DFT results

Compound	Space group	Theory	Result	measured
orthorhombic KBBr4	Ama2	DFT (PBE)	E_f -0.95 eV per atom	-
rhombohedral CuNb7	R-3m	DFT (r2SCAN)	ρ 8.54 g/cc; energy above the convex hull of competing phases 92 meV/atom; cohesive energy Ec 6.03 eV per atom; density of states at the Fermi level 1.07 per eV per atom	-
AgCr2Te3I	Ima2	DFT (r2SCAN)	E_f -0.41 eV per atom	-
tetragonal KBF4	I-4	DFT (PBE)	computed bandgap energy 7.66 eV	-
monoclinic Fe2O3	Cc	r2SCAN+U	current spin polarization along the optimal direction 0.0 %; maximum altermagnetic spin splitting 0.00 eV; average altermagnetic spin splitting 0.000 eV; E(lowest non-altermagnetic order) − E(lowest altermagnetic order) -11.7 meV per magnetic atom	-
Ca3Y2Ni2	P-6m2	DFT (r2SCAN)	maximum local moment m_max 0.34 μ_B; volume magnetization μ0M 0.00 T; abs((N_↑ − N_↓)/(N_↑ + N_↓)) at EF 9 %; energetic preference for ferromagnetism over the lowest-lying alternative ordering -10 meV per magnetic atom	-
tetragonal HgCuPS4	I-4	a fit to the RPA's screening (on r2SCAN's bands)	screening parameter μ 1.24 Å⁻¹	-
tetragonal UAsTe	I4/mmm	r2SCAN+rVV10	cell volume per atom 25.7 Å3/atom	volume = 24.79 Å³/atom (diffraction)